Computed values

DFT-PBEsol gives VAlN2 (P-4m2, #115) (remark: without LO-TO splitting) a highest-frequency Γ mode without LO–TO splitting of 615 1/cm.

DFT-PBEsol predicts that chalcopyrite GaAlP2 (remark: without LO-TO splitting) has a highest-frequency Γ mode without LO–TO splitting of 439 1/cm.

DFT-PBEsol predicts that TiPdGe (F-43m) (remark: without LO-TO splitting) has a highest-frequency Γ mode without LO–TO splitting of 249 1/cm.

DFT-r2SCAN predicts that B2 CoGa (Pm-3m, #221) (in the CoAl lattice) (remark: without LO-TO splitting) has a highest-frequency Γ mode without LO–TO splitting of 259 1/cm.

DFT-PBEsol gives O3-NaScO2 (R-3m) (-1% biaxial strain in the (0001) plane) (remark: without LO-TO splitting) a highest-frequency Γ mode without LO–TO splitting of 539 1/cm.

Stillinger-Weber (force field) predicts that ZnHgSe2 (P3m1) (remark: without LO-TO splitting) has a highest-frequency Γ mode without LO–TO splitting of 317 1/cm.

Experimentally, KF (Fm-3m) has a highest zone-centre phonon of 185.8 cm⁻¹. DFT-PBE predicts that carobbiite (potassium fluoride) (remark: without LO-TO splitting) has a highest-frequency Γ mode without LO–TO splitting of 165 1/cm.

PET-OMAD-S (machine-learned potential) gives KZnAs (P6_3/mmc, #194) (remark: without LO-TO splitting) a highest-frequency Γ mode without LO–TO splitting of 242 1/cm.

DFT (LDA) gives antifluorite disodium oxide (remark: without LO-TO splitting) a highest-frequency Γ mode without LO–TO splitting of 310 1/cm.

Experiment gives unstrained GaN (P63mc) a highest zone-centre phonon of 692 cm⁻¹ (300 K, inelastic x-ray scattering). DFT-PBEsol predicts that wurtzite GaN (P63mc) (-2.25% biaxial strain in the (0001) plane) (remark: without LO-TO splitting) has a highest-frequency Γ mode without LO–TO splitting of 699 1/cm.

DFT-PBEsol predicts that MgZnO2 (P-6m2, #187) (-2% (0001) biaxial strain) (remark: without LO-TO splitting) has a highest-frequency Γ mode without LO–TO splitting of 564 1/cm.

PET-OMAD-S (machine-learned potential) predicts that Al3N2P (P3m1, #156) (remark: without LO-TO splitting) has a highest-frequency Γ mode without LO–TO splitting of 716 1/cm.

Measurements on CeO2 (cubic fluorite, Fm-3m) at ambient pressure find a highest zone-centre phonon of 464 cm⁻¹ (ceramic, 300 K, Raman scattering). DFT-PBEsol gives ceria (cerium(IV) oxide) (Fm-3m, #225) (at 2 GPa) (remark: without LO-TO splitting) a highest-frequency Γ mode without LO–TO splitting of 442 1/cm.

Experiment gives NaBr (Fm-3m) a highest zone-centre phonon of 135 cm⁻¹ (film, far-infrared transmission). DFT-PBEsol gives rock-salt sodium bromide (+3% (111) biaxial strain) (remark: without LO-TO splitting) a highest-frequency Γ mode without LO–TO splitting of 131 1/cm.

DFT-PBEsol predicts that auricupride (AuCu3) (remark: without LO-TO splitting) has a highest-frequency Γ mode without LO–TO splitting of 224 1/cm.

DFT (LDA) predicts that beta-MgPd3 (remark: without LO-TO splitting) has a highest-frequency Γ mode without LO–TO splitting of 273 1/cm.